Simulation summary

According to DFT-r2SCAN, scheelite-type MoO$_4$Pb has a Pb-site V$_{zz}$ of -3.81 ×10²¹ V/m², a Pb-site field-gradient asymmetry parameter of 0.00, a Mo-site V$_{zz}$ of 4.67 ×10²¹ V/m², a Mo-site field-gradient asymmetry parameter of 0.00, a magnitude of the Mo quadrupole coupling constant of 2.48 MHz and a highest Mo NQR frequency of 0.745 MHz. In the lab, it shows a quadrupole coupling of 2.03 MHz (for Mo, for ⁹⁵Mo).
According to r²SCAN+rVV10, BaMgPd (Cmcm, no. 63) has a Ba-site V$_{zz}$ of 4.78 ×10²¹ V/m², a Ba-site field-gradient asymmetry parameter of 0.11, a magnitude of the Ba quadrupole coupling constant of 27.3 MHz, a highest Ba NQR frequency of 13.7 MHz, a Mg-site V$_{zz}$ of 0.07 ×10²¹ V/m² and a Mg-site field-gradient asymmetry parameter of 0.46.
At the DFT-r2SCAN level, Pb6(BP4O16)(PO4) (P-4) shows a B-site V$_{zz}$ of -0.078 ×10²¹ V/m², a B-site field-gradient asymmetry parameter of 0.00, a magnitude of the B quadrupole coupling constant of 0.077 MHz and a highest B NQR frequency of 0.038 MHz.
According to DFT-r2SCAN, AmMnOTe$_2$ (C2/m, no. 12) has an O-site V$_{zz}$ of 3.12 ×10²¹ V/m², an O-site field-gradient asymmetry parameter of 0.14, a magnitude of the O quadrupole coupling constant of 1.93 MHz and a highest O NQR frequency of 0.577 MHz.
At the DFT-r2SCAN level, CoGa$_3$Sn$_2$Y$_3$ (P-62m, no. 189) shows a Ga-site V$_{zz}$ of -9.03 ×10²¹ V/m², a Ga-site field-gradient asymmetry parameter of 0.31, a magnitude of the Ga quadrupole coupling constant of 37.3 MHz, a highest Ga NQR frequency of 19.0 MHz, a Sn-site V$_{zz}$ of -17.1 ×10²¹ V/m² and a Sn-site field-gradient asymmetry parameter of 0.00.
At the DFT-r2SCAN level, P$_5$ScZr$_4$ (I4/mmm, no. 139) shows a Sc-site V$_{zz}$ of 0.58 ×10²¹ V/m², a Sc-site field-gradient asymmetry parameter of 0.00, a magnitude of the Sc quadrupole coupling constant of 3.11 MHz and a highest Sc NQR frequency of 0.666 MHz.
At the DFT-r2SCAN level, ScPd2Al3 (P6/mmm) shows a Sc-site V$_{zz}$ of 2.94 ×10²¹ V/m², a Sc-site field-gradient asymmetry parameter of 0.00, a magnitude of the Sc quadrupole coupling constant of 15.7 MHz, a highest Sc NQR frequency of 3.36 MHz, a Pd-site V$_{zz}$ of -0.21 ×10²¹ V/m² and a Pd-site field-gradient asymmetry parameter of 0.00.
At the DFT-r2SCAN level, FeCoAl2 (P4/mmm) shows an Al-site V$_{zz}$ of 0.44 ×10²¹ V/m², an Al-site field-gradient asymmetry parameter of 0.84, a magnitude of the Al quadrupole coupling constant of 1.57 MHz and a highest Al NQR frequency of 0.428 MHz.
At the DFT-r2SCAN level, ordered Sc$_{1.5}$Al$_{0.5}$N (P6$_3$/mmc, no. 194) shows an Al-site V$_{zz}$ of -5.49 ×10²¹ V/m², an Al-site field-gradient asymmetry parameter of 0.00, a magnitude of the Al quadrupole coupling constant of 19.5 MHz, a highest Al NQR frequency of 5.84 MHz, a N-site V$_{zz}$ of 0.42 ×10²¹ V/m² and a N-site field-gradient asymmetry parameter of 0.00.
At the r²SCAN+rVV10 level, I$_4$K$_3$Ra (P6$_3$/mmc, no. 194) shows a Ra-site V$_{zz}$ of 4.57 ×10²¹ V/m² and a Ra-site field-gradient asymmetry parameter of 0.00.
According to DFT-r2SCAN, CuSn$_7$Zr$_{10}$ (P-31m, no. 162) has a Cu-site V$_{zz}$ of -0.57 ×10²¹ V/m², a Cu-site field-gradient asymmetry parameter of 0.00, a magnitude of the Cu quadrupole coupling constant of 3.01 MHz and a highest Cu NQR frequency of 1.51 MHz.
According to DFT-r2SCAN, HfPd$_4$Sb$_4$Zr$_2$ (Pm, no. 6) has a Hf-site V$_{zz}$ of 11.7 ×10²¹ V/m², a Hf-site field-gradient asymmetry parameter of 1, a magnitude of the Hf quadrupole coupling constant of 951 MHz and a highest Hf NQR frequency of 182 MHz.
According to DFT-r2SCAN, CaZnP2O7 (P21/c) has a Ca-site V$_{zz}$ of 1.48 ×10²¹ V/m², a Ca-site field-gradient asymmetry parameter of 0.41, a magnitude of the Ca quadrupole coupling constant of 1.46 MHz, a highest Ca NQR frequency of 0.308 MHz, a Zn-site V$_{zz}$ of 5.65 ×10²¹ V/m² and a Zn-site field-gradient asymmetry parameter of 0.56.
According to r²SCAN+rVV10, Ru$_2$Te$_2$Y$_5$ (Cmce, no. 64) has a Ru-site V$_{zz}$ of 2.84 ×10²¹ V/m², a Ru-site field-gradient asymmetry parameter of 0.22, a magnitude of the Ru quadrupole coupling constant of 31.6 MHz, a highest Ru NQR frequency of 9.38 MHz, a Te-site V$_{zz}$ of 6.84 ×10²¹ V/m² and a Te-site field-gradient asymmetry parameter of 0.54.
According to DFT-r2SCAN, post-perovskite CaO$_3$Pt has a Ca-site V$_{zz}$ of 1.25 ×10²¹ V/m², a Ca-site field-gradient asymmetry parameter of 0.78, a magnitude of the Ca quadrupole coupling constant of 1.23 MHz and a highest Ca NQR frequency of 0.247 MHz.
At the DFT-r2SCAN level, ordered Ba$_{0.2}$Ca$_{0.8}$ (R-3m, no. 166) shows a Ba-site V$_{zz}$ of -13.1 ×10²¹ V/m², a Ba-site field-gradient asymmetry parameter of 0.00, a magnitude of the Ba quadrupole coupling constant of 75.0 MHz and a highest Ba NQR frequency of 37.5 MHz.